Zr₂S (space group P6₃/mmc); r²SCAN; ΔHf -1.23 eV/atom
Sc2InH2 (space group I4/mmm); r²SCAN; ΔHf -0.70 eV/atom
Sc₃Li₁₀TeBr₁₇ (space group P1); r²SCAN (remark: without LO-TO splitting); highest Γ-point phonon frequency 329 cm^-1
PdSb₃As₃P (space group Pm3̄m); LDA; ΔHf 0.06 eV/atom
BaSbTe₂F (space group Pmn2₁); r2SCAN+rVV10; ΔHf -1.74 eV/atom
GaAlN2 (space group Pmm2); HSE06; calculated energy gap 3.88 eV
Pb₂CaSrS₄ (space group P4/nmm); r2SCAN, averaged at 300 K; mean hole effective mass mh* 0.28 mₑ
InCu₃Se₄ (space group P4̄m2); PBEsol; calculated energy gap 0.00 eV
AlTiOs₂ (space group Fm3̄m); r²SCAN; resistivity ρ at 300 K 16.6 micro-ohm cm
BiSn₂Ca (space group P4/mmm); PBE; mean atomic volume 28.8 Å3/atom
PbBI5 (space group I-4); r2SCAN+rVV10; ΔHf -0.26 eV/atom
CaZn7O8 (space group P3m1); r2SCAN, at 300 K with vibrations; V(300 K) from r2SCAN with phonon contributions 12.49 Å3/atom
CuY₂O₂ (space group I4/mmm); PBEsol; ΔHf -2.35 eV/atom
YLiS₂ (space group P3m1); r²SCAN; conduction-band density of states effective mass 5.03 mₑ; smallest principal value of the conduction-band effective mass tensor 0.60 mₑ; electron effective mass in the heaviest direction 29.57 mₑ; splitting between the lowest and next conduction bands at the conduction band minimum 2.35 eV; hole DOS mass 1.98 mₑ; hole effective mass in the lightest direction 0.70 mₑ
CoO2H (space group R-3m); PBEsol; mean atomic volume 7.5 Å3/atom; vs experiment: CoO2H (P63/mmc): volume = 7.77 Å³/atom (diffraction)
NaZrMnH6 (space group P63mc); r²SCAN; ε_elec from r2SCAN 9.31
InMg₂AgS₄ (space group Cm); r²SCAN; magnetic moment 0.00 μB per atom
calcium diazide (Ca(N₃)₂) (space group Ccce); r²SCAN; static εr 9.1
ScO(HCO₂) (space group Pmm2); r2SCAN, of the electrons alone, at long wavelengths; refr. index 1.830; birefringence magnitude 0.507
CsTaF6 (space group R-3), gap: HSE06, wavelength: 589, thickness: 500; r2SCAN with independent particles and HSE06's gap, at 589 nm; refractive index n at 589 nm (below the direct band gap) 1.50; birefringence at 589 nm (if below the direct band gap) 0.012
K4Sn5 (space group I4mm); HSE06; calculated energy gap 0.30 eV
VGa₂LiN₄ (space group I4̄2m); PBEsol; ΔHf -0.68 eV/atom
indium(II) telluride (InTe) (space group P6₃/mmc); r2SCAN+rVV10; mean atomic volume 30.0 Å3/atom; vs experiment: InTe (Fm-3m): volume = 29.22 Å³/atom (diffraction)
K2Li7Au (space group Amm2); r²SCAN; width of the photon-energy interval showing hyperbolic behaviour 0.00 eV; CIELAB chroma 4; CIE L* 92; a* (CIE 1976 L*a*b*) 3; color coordinate b* 2; smallest principal plasma frequency ħω_p 2.74 eV